Task: estimate the PBEsol result for Sr2AuAsO6 (C2/m) (+0.75% biaxial strain in the (010) plane).
Answer: volume 13.3 Å³ per atom

Q: What does PBEsol give for Ag3Sn (P63/mmc) (+0.8% biaxial strain in the (10-10) plane)?
A: The energy relative to the unstrained cell is 0.785 meV/atom and the mean in-plane stress, positive in tension is 0.897 GPa.

Q: What does PET-OMAD-S (machine-learned potential) give for AlGa2N3 (C2221)?
A: The energy of formation is -0.90 eV per atom.

Q: What does rev-vdW-DF2 give for SnBr2 (Pnma) (+1.5% uniaxial deformation along [001])?
A: The volume is 31.1 Å³ per atom.

Task: estimate the PBEsol result for ZnSn3S4 (R-3m).
Answer: energy of formation -0.45 eV per atom

Q: What does HSE06 give for Zn2Cd2MgO5 (I-4m2) (+1.6% biaxial strain in (001), no Poisson relaxation)?
A: The calculated smallest direct gap is 1.904 eV and the median energy of the optical transitions is 8.255 eV.

Q: What does HSE06 give for zircon-type VScO4 (under biaxial strain of -3% in the (110) plane)?
A: The lattice constant a is 6.815 Å, the lattice constant c is 5.927 Å, the density is 3.867 g/cm³, the mean distance to the nearest neighbour is 1.761 Å, the shortest distance from O to its first shell of neighbours is 1.685 Å and the longest distance from O to its first shell of neighbours is 1.685 Å.
In the lab, unstrained VScO4 (I41/amd) shows a = 6.788, c = 6.139 Å (296 K, diffraction) and a density of 3600 kg/m³, or 3.6 g/cm³.

Q: What does PET-OMat-S (machine-learned potential) give for Ti15Ru (Pm-3m)?
A: The shear modulus (Hill average) is 31.17 GPa, the Young's modulus (Hill average) is 84.79 GPa, the elastic constant C11 is 131.5 GPa, the elastic constant C12 is 85.85 GPa, the elastic constant C44 is 38.42 GPa and the Poisson's ratio (Hill average) is 0.360.

Task: estimate the vdW-DF3-opt2 result for PtSTe (F-43m).
Answer: calculated band gap 0.60 eV

Q: What does BEEF-vdW give for hexagonal U3O8 (remark: doubtful: it includes the strain energy of another functional's geometry)?
A: The energy relative to the Cmmm structure is -3.86 meV/atom.

Q: What does WC give for ScY3O6 (R3) (+1.6% uniaxial deformation along [0001])?
A: The calculated band gap is 4.59 eV.

Q: What does PBEsol give for Co4TiGe3 (I4/mmm)?
A: The transverse speed of sound in a polycrystal is 1.858 km/s and the elastic Debye temperature is 275.1 K.